DFT results

Within DFT (PBEsol), Bi₄SSe₅ (#12) is found to have an average volume per atom of 29.4 Å³ per atom.
InAl₂NP₂ (#119) was studied in DFT (PBEsol), where its bulk elastic modulus equals 98 GPa.
Within BEEF-vdW, CdHg₃ZnS₅ (#160) (at 0.5 gigapascals) is found to have an average volume per atom of 25.8 Å³ per atom.
Within DFT (PBEsol), PdSnTe2 (R-3m) is found to have an average volume per atom of 24.8 Å³ per atom.
Within HSE06 hybrid DFT, Cs₂NiF₅ (#123) is found to have an average volume per atom of 21.5 Å³ per atom.
Mo₂Al (#194) was studied in DFT (PBEsol), where its average volume per atom equals 15.0 Å³ per atom.
Within r2SCAN-L, W2SiGe3 (Amm2) is found to have a theoretical electronic band gap of 0.00 eV.
Within r2SCAN meta-GGA, HgCd₃O₄ (#47) (under uniaxial strain of +3% in the [010] direction, other dimensions fixed) is found to have an average nearest-neighbor distance of 2.364 Å, a shortest Hg nearest-neighbour distance of 2.431 Å and a largest Hg–ligand distance in the first coordination shell of 2.432 Å.
NbWCr₂ (#225) was studied in DFT (PBEsol) (remark: without LO-TO splitting), where its maximum zone-center phonon frequency (no LO-TO splitting) equals 286 cm⁻¹.
Within r2SCAN meta-GGA, Au4SnSiS6 (Cm) is found to have a mean distance d_avg of the 4 nearest atoms from the Au site of 2.704 Å.
Within EAM (force field), PtAu₃ (#12) is found to have an average volume per atom of 17.4 Å³ per atom.
La2PdZnAs2O2 (P-4m2) (+0.8% uniaxial strain along [100]) was studied in HSEsol+SOC, where its theoretical electronic band gap equals 0.00 eV.
In the lab, CdSnO3 (perovskite type, Pnma) shows a density of 7.615 g/cm³ (X-ray cell volume). Within r2SCAN+rVV10, CdSnO3 (C2/m) is found to have a density of 6.928 g/cm3, an average nearest-neighbor distance of 2.045 Å, a unit-cell parameter a of 12.04 Å, a lattice parameter b of 3.240 Å, a cell length c of 7.169 Å and a β (conventional cell) of 106.8 degrees.
In the lab, Mn3Ga (I4/mmm) shows a band gap of 0 eV (tetragonal DO22, a metal, no gap). D022-Mn3Ga (I4/mmm) was studied in WC, where its theoretical electronic band gap equals 0.00 eV.
Within r2SCAN+D3(BJ), PtZr₂S₃Se₃ (#156) is found to have a density of 5.778 g/cm3, an average nearest-neighbor distance of 2.549 Å, a unit-cell parameter a of 3.688 Å, a cell length c of 17.34 Å and a mean distance d_avg of the 6 nearest atoms from the Pt site of 2.462 Å.
Experimentally, unstrained Al2O3 (R-3c) has a volume of 8.47 Å³/atom (diffraction). Within rigid-ion Morse (force field), Al2O3 (R3m) (+1.2% biaxial strain in the (10-10) plane) is found to have an average volume per atom of 8.9 Å³ per atom.
AlBN₂ (#160) (at 15 gigapascals) was studied in DFT (PBEsol) (remark: without LO-TO splitting), where its maximum zone-center phonon frequency (no LO-TO splitting) equals 1203 cm⁻¹.
When unstrained ZnTe (P63mc) is measured, the volume is 27.59 Å³/atom (diffraction). wurtzite ZnTe (#186) (+1% equibiaxial strain in (112̄0)) was studied in r2SCAN meta-GGA, where its average volume per atom equals 29.0 Å³ per atom.
ScAsSSe₃ (#1) was studied in r2SCAN meta-GGA, where its electron band mass equals 0.78 mₑ.
Within WC, Rb₂Li₂TeSe (#74) (remark: doubtful) is found to have a reciprocal of the direction-averaged inverse hole effective mass of 0.845 mₑ.
Ra₃SrO₄ (#65) was studied in optB86b-vdW, where its formation enthalpy equals -2.63 eV/atom.
Within HSE06 hybrid DFT, Pb₃SnS₄ (#166) (+1.2% equibiaxial strain in (0001)) is found to have a theoretical electronic band gap of 0.42 eV.
Experimentally, unstrained Ge3N4 (Fd-3m) has a highest zone-centre phonon of 856 cm⁻¹ (powder, Raman spectroscopy). Within r2SCAN meta-GGA, Ge3N4 (P31c) (+3.6% biaxial strain in the (11-20) plane) (remark: without LO-TO splitting) is found to have a maximum zone-center phonon frequency (no LO-TO splitting) of 856 cm⁻¹.
BaAg₂SiS₂Te₂ (#5) (+1.6% equibiaxial strain in (001)) was studied in SevenNet-l3i5 (machine-learned potential), where its average volume per atom equals 28.8 Å³ per atom.